DFT results

Crystal	Space group	Case	Functional	Remark	Result	experiment
MoSi2-type Ti2Zn(0 0 1) surface	-	5.4 Å film	GGA-PBEsol	-	surface energy γ 2.67 J/m^2	-
β-Y2Si2O7	C2/m, No. 12	Vac_Y[0] center, 33-atom cell	r²SCAN+D3(BJ)-ATM	-	net magnetic moment of the simulation cell (spin only) 3 μB; maximum local spin moment 0.522 μB	-
MgCdHg3ZnTe6	P1, No. 1	-	SevenNet-l3i5 (machine-learned potential)	-	Hill shear modulus 12.30 GPa; polycrystalline Young's modulus (Hill) 33.08 GPa; highest Gamma-point phonon wavenumber of the calculated cell 230.2 1/cm; E_mix (ref. Cd2Hg3ZnTe6 and Mg2Hg3ZnTe6, both Cm) -0.496 meV atom⁻¹; polycrystalline Poisson's ratio ν (Hill average) 0.345; longitudinal sound speed in the polycrystalline material 2.905 km s⁻¹	-
Pb2TeS(1 1 0) surface	P4/mmm, No. 123	6.3 Å film	GGA-PBE	-	surface energy γ 0.06 J/m^2	-
MgZnW2O8	P2, No. 3	Vac_W[0] center (site 2 of 2), 24-atom cell	r²SCAN	-	net magnetic moment of the simulation cell (spin only) 6 μB; maximum local spin moment 1.193 μB	-
Ti2CN	P4/mmm, No. 123	O_N center, 25% O	r²SCAN	-	average DOS within approximately ±0.4 eV of the Fermi level 0.318 states/eV per atom	-
SiGe	P63mc	(10-10) surface, 6.8 Å film, hydrogen-capped	HSE06@PBE	-	ionization potential 4.89 eV	-
Ge7Si3	Cm, No. 8	As_Si center (site 1 of 3), 1 in 9	GGA-PBEsol	-	energy of substitution 0.54 eV	-
HgCd2S2Se	P3m1, No. 156	-	rSCAN	-	calculated direct gap Eg,dir 0.423 eV	-
NaAsH6	R-3m	-	GGA-PBE	-	cell volume per atom 9.5 Å3/atom	-
anticotunnite Cs2Se	-	H_i[0] center, 24-atom cell, Cs-rich	GGA-PBEsol	-	E_f 1.42 eV	-
Sn2GeSSe5	Cm, No. 8	2D slab, 1 layer	PBEsol+D3(BJ)	doubtful	ionization potential 5.88 eV	-
In3AlP2As2	Pmm2, No. 25	N_P center (next to 4 In), 1 in 8	r²SCAN	-	calculated largest Eg near the Fermi energy 0.605 eV; calculated occupied-unoccupied gap 0.605 eV	-
C(1 1 0) surface	Fd-3m, No. 227	7.5 Å film, hydrogen-capped	GGA-PBE	-	ionization potential 3.22 eV	-
HfZrO4	Pc, No. 7	Hf_Zr[0] center, 24-atom cell, from the pure elements	MACE-MPA-0 (machine-learned potential)	-	E_f -0.61 eV	-
calcite-type GaBO3	-	Sn_Ga center, 1 in 8	LDA	doubtful: it includes the strain energy of another functional's geometry	energy of substitution 2.98 eV	-
2H-SiC	P63mc	N substituting for C, 1 in 18	PBE+D3(BJ)	doubtful: it includes the strain energy of another functional's geometry	energy of substitution 0.38 eV	-
ReSTe	F-43m	-	RPBE	doubtful: the gap is so narrow that the bands may be crossed or inverted	calculated Eg 0.07 eV	-
ferroelectric LiNbO3	R3c	(11-20) surface, 5.1 Å film	HSE06@PBE	-	EA 2.01 eV	LiNbO3 (R3c): electron affinity = 1.5 eV
TaWGe2Si2	Amm2	(010) surface, 4.6 Å film	GGA-PBEsol	-	average DOS within approximately ±0.2 eV of the Fermi level 0.852 states/eV per atom	-
ThTe3	P21/m, No. 11	2D slab, 1 layer	r²SCAN+rVV10	-	ionization potential 5.83 eV	-
orthorhombic Cd2SnO4(0 1 0) surface	-	14.9 Å film	GGA-PBEsol	-	EA 5.37 eV	-
ScIn3O6	R3, No. 146	Vac_In[0] center (site 1 of 3), 30-atom cell	LDA	-	net magnetic moment of the simulation cell (spin only) 3 μB; maximum local spin moment 0.589 μB	-
rhombohedral BiFeO3	-	Vac_Bi[0] center, 30-atom cell	r²SCAN	-	net magnetic moment of the simulation cell (spin only) 1 μB; maximum local spin moment 3.956 μB	-
ScAl3C3	P63/mmc	neutral Al vacancy (3-fold site), 42-atom cell	GGA-PBE	doubtful: the moment doesn't fit the electron count, so bands are partly filled on this k-mesh	net magnetic moment of the simulation cell (spin only) 2.174 μB; maximum local spin moment 0.610 μB	-
TiSiN2O(0 1 0) surface	Cc, No. 9	5.8 Å film	HSEsol	-	EA 2.89 eV	-
KAg3Se2	C2/m, No. 12	-	LAK	-	calculated Eg 0.55 eV	optical gap = 1.0 eV (roughly, an indirect gap, at an unstated temperature, by UV–vis spectroscopy)
SnSi7GeC7	R3m, No. 160	-	MACE-MPA-0 (machine-learned potential)	-	cell volume per atom 12.3 Å3/atom	-
MgZn5O6	C2, No. 5	-	GGA-PBEsol	-	electron band mass 0.18 m_0	-
BaSr2MgGe2O8	P-3m1, No. 164	N_O center (2-fold site), 1 in 16	LDA	-	net magnetic moment of the simulation cell (spin only) 1 μB; maximum local spin moment 0.736 μB	-
TaC	P63mc	neutral C vacancy (site 1 of 2), 32-atom cell	GGA-PBE	-	average DOS within approximately ±0.4 eV of the Fermi level 0.422 states/eV per atom	-
Ta2VC3	I4/mmm	(110) surface, 8.8 Å film	LDA	doubtful: it includes the strain energy of another functional's geometry	surface energy γ 2.00 J/m^2	-